DFT results

1. orthorhombic Cd1 Mg3 Se1 Te3 (Amm2): HSE03 calculated minimum vertical band gap 2.015 eV, hole eff. mass (directional harmonic avg.) 0.403 mₑ
2. trigonal Cd2 Pb4 Se5 Te1 (P-3m1): PET-MAD-S 1.6 (machine-learned potential) bulk modulus 50 GPa
3. MgCdZnSeS2 (C2): DFT-r2SCAN V/N 23.5 Å3/atom
4. RhNiP (P4/nmm): HISS electronic DOS in a window of about ±0.2 eV centered on the Fermi energy 0.082 states/eV per atom
5. monoclinic Al1 In1 S6 Si2 (Cm), -1.2% axial strain in the [100] direction: MACE-MPA-0+D3(BJ) (machine-learned potential) (remark: without LO-TO splitting) maximum zone-center phonon frequency (no LO-TO splitting) 500 cm⁻¹
6. tetragonal Ni1 Pd5 (P4/mmm): DFT-HSE06 electronic DOS in a window of about ±0.2 eV centered on the Fermi energy 0.467 states/eV per atom, spin polarization near EF -62.23 %, maximum atom-resolved spin moment 1.395 Bohr magnetons
7. rhombohedral Au1 F6 Fe1 (R-3), (10-10)-plane biaxial strain: -0.8%: DFT-r2SCAN V/N 13.5 Å3/atom
8. InTaF6 (Fm-3m): DFT-HSE06 calculated electronic band gap 4.78 eV
9. ZrNbCr4 (F-43m): DFT-HSE06 formation energy 0.71 eV/atom
10. Y2Sc2AlN5 (R3m), +2% uniaxial strain along [1-100]: DFT-r2SCAN V/N 12.2 Å3/atom
11. orthorhombic GeS2 (germanium disulphide) (Ibam): rVV10 lowest q = 0 optical phonon frequency ν_opt (minus sign if imaginary) 81.85 cm⁻¹
12. hexagonal Al3 Mo4 (P6/mmm): PET-MAD-S 1.6 (machine-learned potential) (remark: without LO-TO splitting) maximum zone-center phonon frequency (no LO-TO splitting) 591 cm⁻¹
13. SrMgZn2Ge2 (P-3m1), -2.4% biaxial strain in the (0001) plane: DFT-PBEsol electronic DOS in a window of about ±0.2 eV centered on the Fermi energy 0.162 states/eV per atom, strain energy Es 11.14 meV atom⁻¹, direction-averaged in-plane stress σip (positive for tension) -3.636 GPa
14. monoclinic Hg1 I4 Pb2 (C2/m): DFT-r2SCAN lowest q = 0 optical phonon frequency ν_opt (minus sign if imaginary) 15.59 cm⁻¹
15. trigonal Au1 Co1 Cu1 (P3m1): DFT-HSE06 lowest q = 0 optical phonon frequency ν_opt (minus sign if imaginary) 71.07 cm⁻¹
16. trigonal Al4 As1 Sb3 (P3m1): DFT-PBEsol (remark: doubtful: the gap is so narrow that the bands may be inverted) conduction-band effective mass 0.10 mₑ
17. Ta4ZrRh (P4/mmm): TM V/N 17.8 Å3/atom
18. hexagonal Nb5 Zn1 (P-62m): DFT-r2SCAN formation energy 0.21 eV/atom
19. tetragonal Be1 Se2 Zn1 (I-42d), +1.5% shear deformation between [110] and [001]: DD-r2SCANH calculated minimum vertical band gap 4.034 eV
20. hexagonal MnCoGe (P63/mmc): HISS V/N 13.4 Å3/atom
21. tetragonal Nb1 Pd1 Si1 (I4mm): DFT-r2SCAN phonon-limited basal-plane resistivity at 300 K 50.49 uOhm cm, e-ph resistivity at 300 K (I ∥ c) 176.7 uOhm cm, electron-phonon coupling strength λ 1.107, electron mean free path at 300 K 3.005 nm
22. Co2Fe3 (C2/m): DFT-HSE06 calculated electronic band gap 0.00 eV
23. hexagonal TaB4 (tantalum tetraboride) (P6_3/mmc): HISS+SOC calculated electronic band gap 0.00 eV
24. trigonal C5 Nb2 Si3 (P3m1): PBEsol+DMFT long-time d-shell moment in the paramagnet (maximum over sites) 0.117 Bohr magnetons, maximum short-time (τ = 0) d-shell moment 1.629 Bohr magnetons, quasiparticle mass renormalisation 1.065
25. SrZnO2 (R-3m): DFT-HSE06 calculated minimum vertical band gap 4.418 eV [measured: SrZnO2 (Pnma): band gap = 3.95 eV (nanostructure, optical absorption edge)]
26. chalcopyrite MgSiSb2: DFT-r2SCAN V/N 30.2 Å3/atom
27. tetragonal Ga2 Mg1 N4 Si1 (I-42m), (001)-plane biaxial strain: -1.5%: PET-MAD-S 1.6 (machine-learned potential) lattice thermal conductivity (κxx + κyy + κzz)/3 at 300 K 92.61 W m⁻¹ K⁻¹, in-plane (⊥ c) lattice thermal conductivity at 300 K 95.00 W m⁻¹ K⁻¹, lattice thermal conductivity κL along c at 300 K 87.84 W m⁻¹ K⁻¹, direction-averaged lattice contribution to the thermal conductivity at 300 K with every element isotopically pure 99.83 W m⁻¹ K⁻¹
28. trigonal Mg1 S3 Zn2 (P3m1), lattice fixed to that of MgZn2Se3: GLLB-SC calculated minimum vertical band gap 3.263 eV
29. monoclinic Au1 Cl2 Cs1 I1 Rb3 (Pm): DFT-PBEsol (remark: doubtful) hole eff. mass (directional harmonic avg.) 1.827 mₑ
30. orthorhombic Hf1 O4 Zn2 (Imma): SevenNet-l3i5+D3(BJ) (machine-learned potential) bulk modulus 149 GPa
31. cubic Cu1 Hf1 Rh2 (Fm-3m): r2SCAN+D3(BJ) V/N 14.6 Å3/atom
32. tetragonal Lu1 Mn3 Ti2 (P4/mmm): r2SCAN+SOC (remark: doubtful) magnetic moment 0.78 μB/atom